First-principles data

| Crystal | Symmetry | Case | Functional | Remark | Result | lab value |
|---|---|---|---|---|---|---|
| monoclinic InGaSe<sub>2</sub> (indium gallium selenide) | C2/m, No. 12 | - | r²SCAN+D3(BJ) | - | m<sub>e</sub>* 0.21 m_0 | - |
| beta-LiPb | - | - | PBE+D3 | - | near-Fermi-level density of states (DOS, window half-width ≈ 0.2 eV) 0.342 states/eV per atom; avg. Fermi velocity v<sub>F</sub> 14.00 10⁵ m/s | - |
| triclinic Li<sub>6</sub>Sb<sub>2</sub>SeS<sub>5</sub> | P1, No. 1 | - | DFT-PBEsol | doubtful | m<sub>e</sub>* 0.80 m_0 | - |
| TaMo3Se8 | - | Bi substituting for Mo (site 2 of 3) in a sheet, 1 in 9 | optB86b-vdW | - | electron work function 5.42 eV | - |
| rhombohedral Al<sub>2</sub>AsSb | R3m, No. 160 | - | DFT-PBE | - | wavenumber of the lowest-lying optical phonon at the Brillouin zone centre (negative if imaginary) 59.88 cm^-1 | - |
| tetragonal HfTiN<sub>2</sub> (hafnium titanium nitride) | P4/mmm, No. 123 | P substituting for N (next to 2 Hf and 4 Ti), with 25% phosphorus | DFT-r2SCAN | - | near-Fermi-level density of states (DOS, window half-width ≈ 0.4 eV) 0.473 states/eV per atom | - |
| monoclinic SnSi<sub>3</sub>Ge<sub>4</sub> | Cm, No. 8 | - | r²SCAN+SOC | - | near-Fermi-level density of states (DOS, window half-width ≈ 0.4 eV) 0.057 states/eV per atom | - |
| rhombohedral GaTe (gallium(II) telluride) | R3m, No. 160 | 2D form, 3L | rSCAN | doubtful | VBM depth below vacuum 5.02 eV | GaTe (C2/m): ionisation energy 4.95 eV |
| beta-gallium(III) oxide | - | (100) facet, film 17.7 angstroms in thickness | MACE-MPA-0 (machine-learned potential) | - | surface energy 0.44 J/m2 | - |
| orthorhombic SrZrO<sub>3</sub> (SZO) | Pnma, No. 62 | - | DFT-PBEsol | - | theoretical band gap 3.73 eV | - |
| monoclinic In<sub>2</sub>Ga<sub>4</sub>AsN<sub>5</sub> | Cm, No. 8 | - | PET-OMat-S (machine-learned potential) | - | bulk modulus 117 GPa | - |
| tetragonal ZrCuSiAs | P4/nmm, No. 129 | (100) facet, film 3.6 angstroms in thickness | DFT-PBE | - | near-Fermi-level density of states (DOS, window half-width ≈ 0.2 eV) 0.645 states/eV per atom | - |
| alpha-gallium | - | - | MS2 | doubtful | avg. Fermi velocity v<sub>F</sub> 7.332 10⁵ m/s | - |
| 3R-molybdenum disulphide | R3m, No. 160 | 2D form, 3L | PBE+D3(BJ) | doubtful | VBM depth below vacuum 5.31 eV | MoS2 (2H monolayer, P63/mmc): ionisation energy 6.02 eV (monolayer, UPS) |
| Rh (rhodium metal) | - | (110)-oriented slab, ca. 8 Å thick, outermost rhodium exchanged for iron | rev-vdW-DF2 | - | theoretical band gap 0.00 eV | - |
| orthorhombic In<sub>2</sub>Ga intermetallic | Fmmm, No. 69 | (010) facet, film 4.8 angstroms in thickness | PW91 | doubtful: it includes the strain energy of another functional's geometry | surface energy 0.36 J/m2 | - |
| tetragonal AgSn<sub>2</sub> intermetallic | I4/mmm, No. 139 | (110) facet, film 11.4 angstroms in thickness | DFT-PBEsol | doubtful | near-Fermi-level density of states (DOS, window half-width ≈ 0.2 eV) 0.578 states/eV per atom | - |
| rhombohedral Hf<sub>2</sub>WTi<sub>2</sub>C<sub>5</sub> (hafnium tungsten titanium carbide) | R3m, No. 160 | B substituting for C (site 1 of 5), with 6.67% boron | WC | - | near-Fermi-level density of states (DOS, window half-width ≈ 0.4 eV) 0.252 states/eV per atom | - |
| trigonal Al<sub>2</sub>BAs<sub>3</sub> | P3m1, No. 156 | (11-20) facet, film 9.5 angstroms in thickness | HSE06@PBE | - | theoretical lowest direct band-gap energy E<sub>dir</sub> 1.357 eV | - |
| monoclinic HgAlInTe<sub>4</sub> (mercury aluminum indium telluride) | C2, No. 5 | - | PBEsol+D3 | - | theoretical band gap 0.98 eV | - |
| CuAu-ordered InGaP<sub>2</sub> | - | neutral P monovacancy, supercell size: 32 atoms, reference: pure elements | DFT-PBEsol | doubtful: it includes the strain energy of another functional's geometry | energy of formation 2.89 eV | - |
| Mg<sub>3</sub>Au intermetallic | - | (0001)-oriented slab, ca. 8 Å thick, outermost magnesium exchanged for silver | DFT-PBEsol | - | electron work function 4.04 eV | - |
| cotunnite-type zirconium dioxide | - | - | DFT-PBEsol | - | average volume per atom 9.9 Å^3/atom | ZrO2 (P21/c): volume 11.74 Å³/atom (diffraction) |
| dhcp aluminum | - | - | DFT (LDA) | - | near-Fermi-level density of states (DOS, window half-width ≈ 0.2 eV) 0.393 states/eV per atom; avg. Fermi velocity v<sub>F</sub> 12.89 10⁵ m/s | - |